Benchmark for Co2(PO4)Cl (C2/c)

Volume. Calculations give 13.1 Å³/atom with r2SCAN+U. In the lab it is 13.02 Å³/atom (diffraction).

Density. Calculations give 3.94 g/cm³ with r2SCAN+U. Measurements give 3.92 g/cm³ (single crystal).